compound & symmetry & case & experimental value & method & result \\
\hline
rhombohedral SrNa2GeS4 & R3c & single point on the r2SCAN geometry & band gap = 3.8 eV (powder, optical absorption edge) & DD-r2SCANH with spin-orbit coupling & calculated band gap 4.8 eV \\
alpha-TeO2 & P41212 & - & optical gap = 3.5 eV & PBE0 & calculated band gap 4.9 eV \\
double perovskite WCaSr2O6 & P2_1/c & - & volume = 13.84 Å³/atom (293 K, diffraction) & optB86b-vdW & volume 14 Å³ per atom \\
monoclinic zinc tungsten oxide & - & - & - & r²SCAN & highest phonon at Γ with LO-TO splitting 911 cm⁻¹ \\